Calculated properties

DD-r2SCANH with spin-orbit coupling gives Cs₂RbGaOS₂ (P2₁/c, monoclinic) a calculated band gap of 5.0 eV.
r2SCAN+rVV10 gives Li₆BP(PO₄)₂ (Imm2, orthorhombic) a calculated band gap of 1.0 eV.
HSE06 hybrid DFT gives CsAgAuTaTe4 (Ama2) a calculated band gap of 1.9 eV.
When BeO (P63mc) is measured, the band gap is 10.6 eV (wurtzite). evGW0 gives alpha-beryllium oxide a calculated band gap of 11.5 eV.